Calculated properties

Crystal	Space group	Case	Functional	Remark	Result	observed
BaFe2SnO6	No. 123	at the lattice parameters of PbFe2SnO6	r2SCAN meta-GGA	-	net moment 0.8 μB per atom	-
ThGd	Pm-3m	-	DFT (PBEsol)	not the ground state	largest spin moment on one atom 7.061 μB	-
CdZnO2	No. 156	-1.5% axial strain in the [0001] direction	PET-OMat-S (machine-learned potential)	-	volume 15 Å³ per atom	-
Ag2CoSn	No. 129	-	PET-OMat-S (machine-learned potential)	-	shear modulus (Hill average) 24.49 GPa; Young's modulus (Hill average) 67.56 GPa; elastic constant C11 137.0 GPa; elastic constant C12 75.76 GPa; elastic constant C13 82.68 GPa; elastic constant C33 96.84 GPa	-
BaSrCo4O8	No. 44	-	r2SCAN meta-GGA	-	net moment 0.0 μB per atom	-
CdSc2O4	No. 227	-	DFT (PBEsol)	without LO-TO splitting	top optical phonon 625 cm⁻¹	-
LiTaO3	No. 63	-	DFT (PBE)	-	energy of formation -2.6 eV per atom	LiTaO3 (rhombohedral, R3c): formation enthalpy -1416 kJ/mol (powder, 298 K, oxide melt solution calorimetry with thermochemical cycle)
TiNbSi2	No. 71	-0.5% (001) biaxial strain	optB86b-vdW	-	calculated band gap 0.0 eV	-
SrPbTi2O6	No. 107	-0.75% axial strain in the [100] direction	DFT (PBE)	-	calculated smallest direct gap 2.191 eV	-
NbW2CN2	No. 8	+1.5% (001) biaxial strain	DFT (PBEsol)	-	longest distance from W to its first shell of neighbours 2.237 Å; strain normal to the (001) plane -0.977 %	-
KO	No. 189	-	LAK	-	calculated smallest direct gap 2.641 eV	-
Cs5Cl4I	P4/mmm	-	PET-MAD-S 1.6 (machine-learned potential)	-	volume 44 Å³ per atom	-
δ-TiN	-	-	DFT-LDA	-	density of states within about 0.2 eV of the Fermi level 0.388 states/eV per atom; mean Fermi velocity 7.563 10⁵ m/s; shear modulus (Hill average) 214.4 GPa; Young's modulus (Hill average) 527.5 GPa; elastic constant C11 702.2 GPa; elastic constant C12 137.7 GPa	shear modulus 173 GPa (Brillouin scattering), Young's modulus 440 GPa, C11 631 GPa (cubic), C12 165 GPa (cubic)
MgCdS2	No. 160	-	HSE06@PBE	-	calculated smallest direct gap 2.764 eV	-
TaGe	No. 65	-	PW91	-	volume 20 Å³ per atom	-
YScAl2O6	No. 121	-	SevenNet-l3i5+D3(BJ) (machine-learned potential)	-	energy of formation -3.3 eV per atom	-
Sc5AlN6	No. 157	-	PET-MAD-S 1.6 (machine-learned potential)	-	bulk modulus 157 GPa	-
YSc2InN4	No. 160	(0001) plane strained biaxially by -3.6%, remaining dimensions unchanged	DFT-LDA	-	hole mass (harmonic mean over directions) 0.395 m_e	-
GaAl3P4	Cm	-	r2SCAN meta-GGA	-	lattice constant a 12.82 Å; lattice constant b 3.867 Å; lattice constant c 6.695 Å; density 2.789 g/cm³; mean distance to the nearest neighbour 2.367 Å; β of the conventional cell 100.0 °	-
Hg4S2SeTe	Pmmm	-	r2SCAN meta-GGA	-	density of states within about 0.2 eV of the Fermi level 0.419 states/eV per atom	-
15R-ZnS	-	-	DFT (PBEsol)	-	energy relative to the P63mc (form 1) structure -0.28 meV/atom	-
Cs2SiP2	No. 72	-0.5% axial strain in the [010] direction	HSE06@PBE	-	calculated smallest direct gap 2.362 eV	-
CdZnTe2	No. 156	+2% (0001) biaxial strain	r2SCAN meta-GGA	-	hole mass (harmonic mean over directions) 0.254 m_e; energy relative to the unstrained cell 5.944 meV/atom; mean in-plane stress, positive in tension 1.546 GPa	-
ZrPtS2Se2	-	sheet	HSE06@PBE	-	calculated band gap 1.2 eV	-
InGaTe3	No. 194	-	DFT (PBEsol)	-	lattice constant a 4.535 Å; lattice constant c 17.67 Å; density 5.987 g/cm³; mean distance to the nearest neighbour 2.805 Å	-
Sr2ZrRuO6	No. 87	-3% (001) biaxial strain	r2SCAN+rVV10	-	net moment 0.2 μB per atom	-
corundum-type In2O3	No. 167	-2% (0001) biaxial strain	PET-OMat-S+D3(BJ) (machine-learned potential)	-	volume 13 Å³ per atom	unstrained In2O3 (R-3c): volume 12.61 Å³/atom (diffraction)
Sc2Y3AlN6	P2/m	-	DFT (PBE)	doubtful: the gap is so narrow that the bands may be inverted	mean electron mass 0.24 electron masses	-
AlB3N4	C2/m	-	optB88-vdW	doubtful: it includes the strain energy of another functional's geometry	energy of formation -1.1 eV per atom	-
MoPtNiAl3	No. 38	-	PET-OMat-S (machine-learned potential)	-	shear modulus (Hill average) 73.16 GPa; Young's modulus (Hill average) 191.5 GPa; Poisson's ratio (Hill average) 0.309; longitudinal speed of sound in a polycrystal 5.584 km/s; transverse speed of sound in a polycrystal 2.935 km/s; elastic Debye temperature 405.1 K	-
MgZnO2	No. 156	-1% axial strain in the [0001] direction	DFT (PBE)	-	energy relative to the unstrained cell 0.385 meV/atom; uniaxial stress, positive in tension -0.959 GPa	-
GeSi2O6	C2	-	DFT (PBE)	-	mean electron mass 0.54 electron masses	-